Computed values

| formula | space group | system | theory | computed smallest direct gap [eV] | experiment |
|---|---|---|---|---|---|
| Ba2TaN3(001) surface | C2/c, No. 15 | 19.7 Å film | GGA-PBEsol | 1.906 | - |
| Ag2HgGeS3Te | Cm, No. 8 | - | HSE | 0.900 | - |
| CuPbAsO4(001) surface | P-1, No. 2 | 15.0 Å film | HISS+SOC | 3.087 | - |
| YInSe3(100) surface | P21/m, No. 11 | 13.9 Å film | HSE | 2.588 | - |
| SrSnS2(010) surface | Cm, No. 8 | 5.9 Å film | TASK | 2.833 | - |
| PbO | Pnma, No. 62 | two-dimensional (2D) nanosheet, 4 layers | HSE | 2.862 | bulk PbO (P4/nmm): smallest direct gap 2.84 eV (300 K, optical absorption) |
| MgZn2O3(11-20) surface | P-3m1, No. 164 | 6.0 Å film | HSE | 2.231 | MgZn2O3 (alloy, P63mc): band gap 3.99 eV (film, optical transmission) |
| MgSnO3 | R3c | (11-20) surface, 5.3 Å film | HSE | 3.014 | - |
| NaCaCoH6(110) surface | F-43m, No. 216 | 7.3 Å film | HSE | 4.394 | - |
| SrZnOTe(100) surface | Cmc21, No. 36 | 4.2 Å film | HSE | 3.138 | - |
| Cd3Se2Te(010) surface | Imm2, No. 44 | 6.6 Å film | r²SCAN | 1.618 | - |
| LiInI4O12 | P-1 | sheet, 2 layers | rVV10 | 2.983 | bulk LiInI4O12 (P-1): band gap 4.27 eV (optical diffuse reflectance) |
| MgIn2Se4 | I-42m | (101) surface, 20.7 Å film | HSE12 | 2.129 | - |
| AcLaS4 | - | thin film exposing the (010) face, about 8 Å thick (on the ordered crystal's own axes), with Y for the outermost Ac | HISS | 2.787 | - |
| ZnAlSbTe | R3m | (11-20) surface, 8.7 Å film | HSE | 2.350 | - |
| CuBiS2 | R-3m, No. 166 | - | DFT-LDA | 1.352 | CuBiS2 (Pnma): band gap 1.65 eV (approximate value) |